Computed values

| Compound | Space group | Case | Method | Remark | Electron affinity [eV] | experiment |
|---|---|---|---|---|---|---|
| GeSiO₄ (1 0 0) | Cmmm, No. 65 | 9.1 Å thick | DFT (PBEsol) | - | 5.2 | - |
| In₅As₄Sb (1 0 0) | I-4m2, No. 119 | 4.4 Å thick | r2SCAN meta-GGA | - | 3.6 | - |
| BaCaF₄ (11-20) | R-3m, No. 166 | 8.3 Å thick | PBE0@PBE | - | 0.5 | - |
| CdCl2-type cobalt chloride | - | 2D sheet, 1L nanosheet | rVV10 | - | 6.1 | - |
| GaAlN2 | - | (11-20) film, about 8 Å thick, with B for the outermost Ga | DFT (PBE) | - | 3.2 | - |
| HfSSe | P3m1, No. 156 | 2D sheet, 4-layer | PBE+D3(BJ) | doubtful | 5.1 | - |
| Ge3Sn | P3m1 | (11-20) surface, 8.3 Å film, hydrogen-capped | PBEsol+D3(BJ) | - | 3.5 | - |
| PbSi₅C₆ (10-10) | P31m, No. 157 | 4.8 Å thick | DFT-LDA | - | 5.5 | - |
| rhombohedral antimony selenide | - | 2D sheet, 1L nanosheet | r2SCAN+D4 | - | 4.7 | Sb2Se3 (Pnma): electron affinity 4.15 eV |
| diamond-cubic Ge | Fd-3m | (111) surface, 16.6 Å film, hydrogen-capped | DFT (PBEsol) | - | 4.3 | - |
| δ-gallium selenide | - | 2D sheet, 1L nanosheet | r2SCAN+D3(BJ) | - | 3.5 | GaSe (phase not stated): electron affinity 3.35 eV |
| HZO (HfZrO₄) | I4₁/a, No. 88 | (1 1 0) surface, 3.6 Å thick | vdW-DF-cx | - | 2.4 | - |
| CdHgZn₃S₅ (11-20) | R3m, No. 160 | 7.8 Å thick | DFT (PBEsol) | - | 4.2 | - |
| Sn₄SSe₇ | Pm, No. 6 | 2D sheet, 1L nanosheet | PBE+D3 | doubtful | 5.3 | - |
| chalcopyrite magnesium silicon nitride (1 1 0) | I-42d, No. 122 | 11.4 Å thick | DFT (PBEsol) | - | 2.7 | - |
| Ga₄AlAs₅ (0 1 0) | Cm, No. 8 | 4.1 Å thick | DFT (PBE) | - | 3.7 | - |
| SnSiO₄ (0 1 0) | Cmmm, No. 65 | 12.9 Å thick | DFT-LDA | - | 6.0 | - |
| GeSi3 | Cmcm | (001) surface, 5.9 Å film, hydrogen-capped | DFT (PBE) | - | 3.3 | - |
| magnesium bromide (MgBr₂) | - | 2D sheet | HSE06@PBE | - | 1.8 | - |
| zinc-blende ZnS (1 1 0) | F-43m, No. 216 | 7.6 Å thick | DFT-LDA | - | 3.7 | electron affinity 3.8 eV ((110) face, photoemission ionisation energy minus band gap) |
| orthorhombic tridymite (silica) | C222₁, No. 20 | (1 1 0) surface, 4.4 Å thick | DFT (PBE) | - | 3.0 | SiO2 (phase not stated): electron affinity 0.9 eV |
| YSc2InN4 | I-4m2 | (100) surface, 6.9 Å film | revTPSS | - | 2.7 | - |
| Ge₂N₂O (1 1 0) | Cmc2₁, No. 36 | 19.7 Å thick | DFT (PBEsol) | - | 4.4 | - |
| In₅GaP₆ (10-10) | P31m, No. 157 | 12.5 Å thick | PW91 | - | 4.1 | - |